[MACE-MPA-0 (machine-learned potential)] rhombohedral ordered IrGe0.125Si0.875 (R3): shear modulus (Hill average) = 105.1 GPa, Young's modulus (Hill average) = 279.9 GPa, elastic constant C11 = 423.9 GPa, elastic constant C12 = 205.7 GPa, elastic constant C13 = 201.9 GPa, elastic constant C33 = 423.6 GPa
[rVV10] monoclinic Zr2SnMoS8 (P2/m): density = 3.980 g/cm³, mean distance to the nearest neighbour = 2.524 Å, lattice constant a = 6.493 Å, lattice constant b = 3.621 Å, lattice constant c = 11.80 Å, β of the conventional cell = 100.8 °
[PBE] monoclinic BaSb2 (P21/m) (remark: doubtful): density of states within about 0.2 eV of the Fermi level = 0.128 states/eV per atom
[r2SCAN+rVV10+SOC] trigonal Se (P3121), pressure: 1.5 GPa: volume = 24.9 Å³/atom; vs lab value: Se (P3121) at ambient pressure: volume = 26.10 Å³/atom (diffraction)
[MACE-MPA-0 (machine-learned potential)] tetragonal ordered Hf0.5Zr0.25Ti0.25Se2 (P-42m): energy of formation = -1.00 eV/atom
[optB88-vdW] h-BN (P63/mmc), biaxial ε∥ = +1.2%, (0001) plane: calculated smallest direct gap = 3.540 eV; vs lab value: BN (hexagonal (h-BN), P63/mmc): smallest direct gap = 6.4 eV (film, 300 K, photocurrent spectroscopy)
[PBE] rhombohedral Ca2TiSnO6 (R3m): calculated smallest direct gap = 3.165 eV
[PBEsol] Mg3SSeTe (P3m1) (remark: without LO-TO splitting): top optical phonon = 365 cm-1
[r2SCAN] tetragonal KBiHf2O6 (I-42m): mean electron mass = 0.47 m_e
[PBEsol] austenite (Fe) (remark: not the ground state; doubtful): bulk modulus = 299 GPa; vs lab value: bulk modulus = 127 GPa (fcc, zero-pressure value from linear pressure fit, synchrotron X-ray diffraction)
[PET-OMAD-S (machine-learned potential)] matlockite (PbFCl) (P4/nmm), -3% uniaxial strain along [001]: energy relative to the unstrained cell = 2.264 meV/atom, uniaxial stress, positive in tension = -1.232 GPa
[PBEsol] rhombohedral ordered In0.5Ga0.5AlO3 (R3), biaxial ε∥ = -1.2%, (10-10) plane: mean electron mass = 0.31 m_e
[SCAN] hexagonal SiC (P63/mmc): density of states within about 0.2 eV of the Fermi level = 0.097 states/eV per atom
[r2SCAN] tetragonal YbZrWO6 (P4mm), at the lattice parameters of YbTiWO6 (remark: 4f levels left out): calculated band gap = 0.00 eV
[PET-OMat-S (machine-learned potential)] Al3NPAs (P3m1) (remark: without LO-TO splitting): top optical phonon = 651 cm-1
[AM05] HfSiS (P4/nmm), +2% biaxial strain in the (001) plane (remark: without LO-TO splitting): top optical phonon = 344 cm-1